Computed values

We ran revPBE on trigonal WTi$_2$CrN$_4$ [#164] (on the lattice of WMo2CrN4) and found that its net moment is 0.2 μB/atom.

When rutile GeO2 [P42/mnm] (+0.8% uniaxial strain along [100]) is calculated with rigid-ion Morse (force field), the energy relative to the unstrained cell is 0.623 meV/atom and the uniaxial stress, positive in tension is 2.652 GPa.

When a 2D slab of YLuCl$_6$ (+0.75% biaxial strain in its plane) is calculated with r2SCAN, the energy relative to the unstrained cell is 0.495 meV/atom and the mean in-plane stress, positive in tension is 0.207 N/m.

We ran PBEsol on rock-salt AlSb [Fm-3m] (remark: doubtful) and found that its energy relative to the I-4m2 structure is -29.57 meV/atom.

Measurements on NaBiTi2O6 (alloy, R3c) find a band gap of 3.26 eV (diffuse reflectance). When tetragonal NaBiTi$_2$O$_6$ (sodium bismuth titanate) [#99] is calculated with HSEsol, the calculated smallest direct gap is 3.986 eV.

When Ag2CuIn [P4/mmm] (at 16 GPa) is calculated with SevenNet-0 (machine-learned potential), the volume is 16 Å³/atom.

We ran EAM (force field) on tetragonal Fe$_4$Pt$_5$Ni$_7$ [#115] and found that its volume is 12 Å³/atom.

When tetragonal TiSiO$_4$ (titanium orthosilicate) [#82] (+0.5% biaxial strain in the (110) plane) is calculated with PET-OMat-S (machine-learned potential), the volume is 21 Å³/atom.

When Pb2SeSO6 [No. 6] is calculated with PBEsol, the calculated band gap is 2.9 eV.

When trigonal ordered WS$_{1.5}$Se$_{0.5}$ [#156] is calculated with GW (G0W0@PBEsol), the calculated smallest direct gap is 1.916 eV.

We ran HSE06 on orthorhombic ordered TlGaSe$_{0.5}$Te$_{1.5}$ [#42] and found that its calculated band gap is 0.7 eV.

When BaSrHfPbO6 [F-43m] is calculated with HSE06, the calculated smallest direct gap is 4.076 eV.